Compound & Symmetry & experimental value & Functional & Cell volume per atom [Å^3/atom] \\
\hline
Cu5Ge2 & Cmcm & - & r2SCAN & 13.2 \\
SbTe & P-3m1 & - & rev-vdW-DF2 & 32.4 \\
Sb4Sc5Te & C2/m & - & r2SCAN+rVV10 & 25.1 \\
BaMg2P2 & P-3m1 & - & r2SCAN+rVV10 & 24.9 \\
cubic BAs & F-43m & volume = 13.63 Å³/atom (diffraction) & r2SCAN & 13.7 \\
AuPb4Pd & P4/nbm & - & r2SCAN & 25.1 \\
Ta3W2 & I4/mmm & - & r2SCAN+rVV10 & 16.9 \\
Br3CuK2 & Pnma & - & HSE06 & 31.1 \\
Cs2S5Th2 & Cmce & - & r2SCAN+rVV10 & 29.0 \\
Al6MoZr & P4/mmm & - & r2SCAN & 16.0 \\
Y3InTe2 & Immm & - & r2SCAN+rVV10 & 29.3 \\
Aurivillius-phase Bi2Nb2O9Pb & Cmc2_1 & volume = 13.78 Å³/atom (diffraction) & HSE06 & 14.2 \\
BeMgP4Sn2 & I-4 & - & r2SCAN & 22.3 \\
NaP3Si2 & Cmc2_1 & - & r2SCAN+rVV10 & 20.7 \\
As2InPd7 & I4/mmm & - & r2SCAN+rVV10 & 16.2 \\
GeRh2Y2 & C2/c & - & r2SCAN & 19.8 \\
C4Hf5N & C2/m & - & r2SCAN & 12.3 \\
CdMg30O32Zn & P4/mmm & - & r2SCAN & 9.4 \\
In2Sc3Te6 & C2/m & - & r2SCAN+rVV10 & 30.8 \\
BaO6SrWZn & I-4 & - & r2SCAN & 13.0 \\
α-Ga2O3 & - & Ga2O3 (C2/m): volume = 10.44 Å³/atom (273 K, diffraction) & r2SCAN+rVV10 & 9.6 \\
Cs2O11Sb4 & C2/m & volume = 15.99 Å³/atom (diffraction) & HSE06 & 16.2 \\
BPt6 & C2/c & - & r2SCAN & 14.4 \\
CaCdSn & P-62m & - & rev-vdW-DF2 & 26.2 \\